{"compound": "rhombohedral LaAlO3", "space_group": "R-3c", "system": "temperature: 400, grain: 20", "method": "r²SCAN", "LTC in the direction of easiest heat flow at 400 K from the phonon Boltzmann equation at the r2SCAN level [W/(m·K)]": 8.66, "average lattice thermal conductivity κL at 400 K without isotope scattering (Boltzmann transport equation, r2SCAN) [W/(m·K)]": 7.74, "4-phonon to total scattering rate ratio for heat-carrying modes (phonon BTE, r2SCAN, 400 K) [%]": 12, "r2SCAN BTE mean free path Λ50 at 50% thermal conductivity accumulation at 400 K [nm]": 2.8}
{"compound": "tetragonal CsMg2Bi2", "space_group": "I4/mmm", "method": "r²SCAN", "mean atomic volume [Å³/atom]": 35}
{"compound": "HfS2", "space_group": "R-3m", "method": "r2SCAN+rVV10", "density [g cm⁻³]": 5.87, "energy above the convex hull of competing phases [meV per atom]": 7, "cohesive energy per atom [eV/atom]": 6.08, "observed": "HfS2 (P-3m1): density 6.03 g/cm³"}
{"compound": "tetragonal GaPO4", "space_group": "I-4", "method": "r2SCAN+rVV10", "min. optical phonon freq. (Γ point) [cm^-1]": 146, "highest Γ-point phonon frequency including LO–TO splitting [cm^-1]": 1174, "average frequency ω_avg of the polar lattice vibrations [cm^-1]": 267}
{"compound": "V3Te4", "space_group": "C2/m", "method": "r2SCAN+rVV10", "remark": "the magnetic order is undecided", "largest site-resolved magnetic moment [μ_B]": 2.15, "volume magnetization μ0M [T]": 0.00, "spin polarization ratio at the Fermi energy (absolute value) [%]": 0.0, "E(lowest non-FM order) − E(FM) [meV per magnetic atom]": -3}
{"compound": "cubic Ba2MgOsO6", "space_group": "Fm-3m", "method": "r²SCAN", "imaginary part of the interband dielectric function averaged over 800–2500 nm": 0.2, "mean absorption cross section per unit volume of a small sphere in water at wavelengths from 700 to 1350 nm [μm² per μm³]": 0.4, "mean absorption cross section per unit volume of a small sphere in water at wavelengths from 400 to 700 nm [μm² per μm³]": 5.2}
{"compound": "tetragonal BaIn2Ga2", "space_group": "I4/mmm", "method": "r²SCAN", "formation energy per atom [eV/atom]": -0.5}
{"compound": "trigonal Tl2O", "space_group": "P-3m1", "method": "HSE06+D3", "computed minimum direct energy gap [eV]": 1.04, "density [g cm⁻³]": 10.69, "energy above the convex hull of competing phases [meV per atom]": -44, "observed": "Tl2O (rhombohedral, R-3m): density 10.36 g/cm³"}
{"compound": "Ti2O3", "space_group": "Pbcn", "method": "GGA-PBEsol", "density [g cm⁻³]": 4.82, "total DOS at the Fermi energy [per eV per atom]": 0.59, "observed": "Ti2O3 (hexagonal, R-3c): density 4.6 g/cm³ (theoretical density)"}
{"compound": "perovskite CaMoO3", "method": "r²SCAN", "mean atomic volume [Å³/atom]": 12, "observed": "volume 11.84 Å³/atom (diffraction)"}
{"compound": "L12 La3In", "space_group": "Pm-3m", "method": "PBEsol with the coupling to phonons", "linear specific heat coefficient [mJ/(mol K²)]": 42.83}
{"compound": "K2Mg(CO3)2", "space_group": "R-3m", "method": "r²SCAN", "highest Γ-point phonon frequency without LO–TO splitting [cm^-1]": 1444, "Raman shift of the strongest line from 120 to 400 cm⁻¹ [cm^-1]": 191, "Raman scattering efficiency of the strongest peak in the 120–400 cm⁻¹ range [10⁻⁹ per cm and steradian]": 20.0, "total Raman scattering efficiency in the 120–400 cm⁻¹ range (excluding LO modes) [10⁻⁹ per cm and steradian]": 32.9, "fraction of the full spectrum's integrated Raman intensity due to the strongest line from 120 to 400 cm⁻¹ [%]": 13}